Calculated properties

| Crystal | Symmetry | Case | Functional | Remark | Result | expt. |
|---|---|---|---|---|---|---|
| CuPt-ordered GaAlAs2 | R3m | -0.75% uniaxial strain along [0001] | SevenNet-l3i5 (machine-learned potential) | - | energy relative to the unstrained cell 0.390 meV/atom; uniaxial stress, positive in tension -0.705 GPa | - |
| Sr2HfTiO6 | I4/m | - | SevenNet-l3i5+D3(BJ) (machine-learned potential) | - | formation energy -3.35 eV/atom | - |
| Ba2ZrTiO6 | P4/mmm | - | WC | - | theoretical smallest direct gap 2.063 eV | - |
| LaPt3B | P6/mmm | - | PBEsol | - | formation energy -0.70 eV/atom | - |
| C15 ScAl2 | - | - | PET-MAD-S 1.6 (machine-learned potential) | - | volume 17.8 Å³/atom | - |
| In8GeSiO16 | P-1 | at 6 GPa | PBEsol | - | volume 12.3 Å³/atom | - |
| CuInSe2 | P3m1 | - | r2SCAN | - | formation energy -0.49 eV/atom | CuInSe2 (I-42d): formation enthalpy -200 kJ/mol |
| CoCu | Pm-3m | - | EAM (force field) | - | elastic constant C11 116.6 GPa; elastic constant C12 131.9 GPa; elastic constant C44 102.8 GPa | - |
| ScInSiGeO7 | P1 | +2.4% biaxial strain in the (001) plane, other dimensions held | PBEsol | doubtful | energy relative to the unstrained cell 13.52 meV/atom | - |
| trigonal Te | P3121 | - | PBE+D3(BJ) | - | bulk modulus 37 GPa | bulk modulus 23 GPa (measurement temperature between 1 and 300 K) |
| layered hexagonal AlN | P63/mmc | started as P63/mmc | PW91 | - | shear modulus (Hill average) 123.0 GPa; Young's modulus (Hill average) 307.7 GPa; energy relative to the zinc blende structure 97.04 meV/atom; Poisson's ratio (Hill average) 0.251; longitudinal speed of sound in a polycrystal 10.39 km/s | AlN (P63mc): shear modulus 135 GPa (isotropic average of measured elastic constants), longitudinal speed of sound 10.72 km/s (ceramic, hot pressed, 2 um grains, 1% voids); AlN (hexagonal, P63mc): Young's modulus 308 GPa (ceramic), Poisson's ratio 0.25 (ceramic) |
| InGa2Al5N8 | P-42m | - | PBE | doubtful | hole mass (harmonic mean over directions) 0.556 m_e | - |
| Ruddlesden-Popper Sr2SnO4 | I4/mmm | +2% biaxial strain in the (100) plane | PBEsol | - | volume 15.2 Å³/atom | - |
| SnMgO2 | P4mm | - | HSE06@PBE | - | theoretical smallest direct gap 2.923 eV | - |
| BaPbZr2O6 | Pmm2 | +0.8% uniaxial strain along [001] | LAK | doubtful | hole mass (harmonic mean over directions) 1.786 m_e | - |
| Sc2GaAlO6 | R3 | - | PBEsol | - | lowest optical phonon at the zone centre (negative if imaginary) 196.3 cm⁻¹; mean electronic relative permittivity 4.414; long-wavelength refractive index (mean over directions) 2.101; birefringence (extraordinary less ordinary index) -0.060 | - |